Curie-Weiss temperature, by material and method

LiCrGe2O6 (P21/c)
- calculated, r²SCAN+U: 12 K
- measured: -6.5 K

pyrochlore Lu2Mn2O7
- calculated, r²SCAN+U: 95 K
- measured: 59.9 K (by magnetic susceptibility, on a powder)

rhodochrosite (MnCO3)
- calculated, r²SCAN+U: -49 K
- calculated, r²SCAN+U fit to orders: -49 K
- measured: -64.5 K
- measured: -40 K

pyrochroite Mn(OH)2
- calculated, r²SCAN+U+rVV10: -16 K
- measured: -56 K
- measured: -28 K (trigonal)

rhodonite (MnSiO3)
- calculated, r²SCAN+U: -29 K
- measured: -45 K (triclinic)

chalcanthite (CuSO4·5H2O)
- calculated, r²SCAN+U+rVV10: -0.62 K
- measured: -0.6 K (field along magnetic axis, magnetic susceptibility)
- measured: -0.7 K (mean susceptibility, down to 1.6 K)

Sr2MgReO6 (I4/m)
- calculated, r2SCAN meta-GGA: 369 K
- measured: -426 K (double perovskite)

GdH3 (P-3c1)
- calculated, r2SCAN meta-GGA: -13 K
- measured: -3 K (polycrystal, inverse susceptibility)

rock-salt MnO (Fm-3m)
- calculated, r2SCAN meta-GGA: -582 K
- calculated, r²SCAN+U fit to orders: -407 K
- measured: -610 K (fcc)
- measured: -548 K

PtF3 (R-3)
- calculated, r2SCAN meta-GGA: 56 K
- measured: 18 K (LiSbF6 type)

Ba2MnTeO6 (Fm-3m)
- calculated, r2SCAN meta-GGA: -235 K
- measured: -168 K (from the magnetic susceptibility, on a powder)

Na2Mn3Cl8 (R-3m)
- calculated, r²SCAN+U: 6.8 K
- measured: -4.6 K (from the magnetic susceptibility, on a powder)